Formula, Space group, Case, Method, Remark, Result, experimental value
CsRb2MgBr5, Immm, "Ca substituting for Rb, 1 in 8", r²SCAN+D3(BJ), -, calculated width of the largest electronic gap close to E_F 4.184 eV; calculated E_LUMO − E_HOMO 0.000 eV, -
orthorhombic Pt-Au compound PtAu3, #25, "zinc incorporated on the platinum sublattice (Zn_Pt), on 1 of 8 sublattice sites", PBEsol, -, electronic DOS in a window of about ±0.4 eV centered on the Fermi energy 0.403 states/eV per atom, -
tetragonal Mg-Sc compound Mg12Sc, #139, "zinc incorporated on the magnesium sublattice (Zn_Mg) (10-fold site), dopant: Zn, 8.33%", r2SCAN, -, electronic DOS in a window of about ±0.4 eV centered on the Fermi energy 0.419 states/eV per atom, -
monoclinic gallium titanium oxide (Ga2Ti2O7), #14, "(010) slab, 9.8 Å thick layer", PBEsol, -, ionisation energy 7.21 eV, -
Y3NiTe, P21/m, -, PBEsol, -, electronic DOS in a window of about ±0.4 eV centered on the Fermi energy 0.904 states/eV per atom, -
LuScS2Br2, -, "I substituting for Br (next to 2 Lu) in a sheet, 1 in 12", HSE06, doubtful, ionisation energy 7.43 eV, -
gupeiite (Fe3Si), -, "ruthenium incorporated on the silicon sublattice (Ru_Si), on 1 of 8 sublattice sites", PBEsol, -, substitutional energy 2.57 eV, -
CuB4O7, Cmcm, "Al substituting for B (site 2 of 2), 1 in 16", PBEsol, -, substitutional energy 0.06 eV, -
CoPtSe4, P2/m, "sheet, 1 layer", optPBE-vdW, -, cleavage energy 0.62 J m⁻², -
β-MoMgO4, -, "gold incorporated on the magnesium sublattice (Au_Mg) (site 2 of 2), on 1 of 4 sublattice sites", PBEsol, doubtful, calculated width of the largest electronic gap close to E_F 1.112 eV, "undoped MoMgO4 (C2/m): band gap = 4.97 eV (single crystal, optical absorption edge)"
trigonal Zn3MgSe2Te2, #156, "antimony incorporated on the zinc sublattice (Sb_Zn) (next to 1 Se and 3 Te), on 1 of 12 sublattice sites", optB86b-vdW, doubtful: it includes the strain energy of another functional's geometry, substitutional energy 2.38 eV, -
hexagonal gallium aluminum antimonide (Ga2AlSb3), #186, "neutral antimony vacancy defect (Vac_Sb) (next to 3 Al and 1 Ga), supercell size: 36 atoms", r2SCAN, -, maximum spin magnetic moment on a single atom 0.130 Bohr magnetons, -
Mg-In compound MgIn8, -, "(001) film, approx. thickness 10 Å, Ga instead of the outermost In", r2SCAN, -, calculated energy gap 0.00 eV, -
orthorhombic Ag2CsBr2Cl, #40, -, PBEsol, -, effective mass of electrons 0.35 m_e, -
orthorhombic Ni-Li-Cu compound Ni7LiCu4, #25, -, HSE06, -, magnetic moment 0.41 μB per atom, -
monoclinic HgCdSSe, #8, "bismuth incorporated on the sulfur sublattice (Bi_S) (site 1 of 4), on 1 of 8 sublattice sites", vdW-DF-cx, -, calculated E_LUMO − E_HOMO 0.000 eV, -
rhombohedral magnesium cadmium mercury telluride (MgCdHg2Te4), #160, "(11-20) slab, 6.9 Å thick layer", HSE12, -, ionisation energy 5.74 eV, -
tetragonal Mo-Ir-Al compound MoIr2Al (110), #123, 8.0 Å thick layer, HSE06, -, calculated energy gap 0.00 eV, -
orthorhombic Ca-Au-Zn-Sn compound Ca2Au3Zn4Sn, #21, "nickel incorporated on the gold sublattice (Ni_Au) (8-fold site), on 1 of 9 sublattice sites", HSE06, -, substitutional energy 0.53 eV, -
hexagonal titanium nickel germanide (TiNi3Ge2), #194, "silicon incorporated on the germanium sublattice (Si_Ge), on 1 of 12 sublattice sites", LDA, -, electronic DOS in a window of about ±0.4 eV centered on the Fermi energy 0.708 states/eV per atom, -
orthorhombic titanium tungsten molybdenum selenide (Ti2WMoSe8), #44, "chlorine incorporated on the selenium sublattice (Cl_Se) (site 3 of 4), on 1 of 16 sublattice sites", r2SCAN, -, electronic DOS in a window of about ±0.4 eV centered on the Fermi energy 0.344 states/eV per atom, -
cubic Sr-Tl compound SrTl3, #221, -, LDA, -, electronic DOS in a window of about ±0.2 eV centered on the Fermi energy 0.639 states/eV per atom; avg. Fermi velocity v_F 8.137 10⁵ m/s, -
tetragonal potassium thallium telluride (KTlTe2), #140, -, r2SCAN, -, cell length a 8.731 angstrom; c lattice constant 7.501 angstrom; crystallographic density D_x 5.792 g/cm^3; average nearest-neighbor distance ⟨d_NN⟩ 3.109 angstrom; average distance from Tl to its 4 nearest neighbors 2.907 angstrom, -
triclinic indium gallium arsenide (InGa2As3), #1, "neutral arsenic vacancy defect (Vac_As) (site 3 of 4), pure-element reservoirs, 36-atom supercell", r2SCAN, doubtful, formation enthalpy 3.19 eV, -
La7Ac, Fm-3m, -, MACE-MPA-0 (machine-learned potential), -, mixing energy relative to Ac and La in the Fm-3m structure 5.142 meV per atom; Poisson's ratio ν_H in the Hill approximation 0.208; longitudinal sound velocity v_l (polycrystalline) 2.612 km/s; aggregate shear-wave velocity V_S 1.586 km/s; elastic-constant Debye temperature T_D 155.3 K, -
gold copper germanide (Au2Cu8Ge), -, "(100) film, ~13 Å thick, indexed on the ordered crystal's axes, outermost Au replaced by Hg", HSE06, -, calculated energy gap 0.00 eV, -
monoclinic ordered Hf0.5Zr0.5Se2, #7, -, LAK, -, harmonic mean of the directional hole effective masses 0.332 m_e, -
tetragonal Ag-In compound Ag2In5, #139, "aluminum incorporated on the indium sublattice (Al_In) (site 2 of 3), on 1 of 25 sublattice sites", r2SCAN, "doubtful: the k-mesh, or the interpolation on it, may be too coarse", cell length a 3.175 angstrom; c lattice constant 32.00 angstrom, -
monoclinic Mo2W2P5As3, #8, "neutral molybdenum on the tungsten site (Mo_W) (next to 3 As and 4 P), supercell size: 36 atoms", r2SCAN, -, average displacement of first-nearest-neighbor atoms away from the defect site 0.001 angstrom; displacement d_max of the most displaced host atom 0.007 angstrom, -
tetragonal scandium palladium arsenide (ScPd4As2), #136, "silicon incorporated on the arsenic sublattice (Si_As), on 1 of 8 sublattice sites", r²SCAN+SOC, -, electronic DOS in a window of about ±0.4 eV centered on the Fermi energy 0.543 states/eV per atom, -
monoclinic lanthanum ruthenium silicide (LaRuSi2), #11, "(010) slab, 10.2 Å thick layer", rev-vdW-DF2, -, work function φ 3.84 eV, -
trigonal calcium magnesium phosphide (CaMg5P4), #164, "neutral phosphorus vacancy defect (Vac_P) (next to 3 Ca and 4 Mg), supercell size: 40 atoms", PBEsol, "doubtful: the moment doesn't fit the electron count, so bands are partly filled on this k-mesh", net spin magnetic moment per cell 0.883 Bohr magnetons; maximum spin magnetic moment on a single atom 0.028 Bohr magnetons, -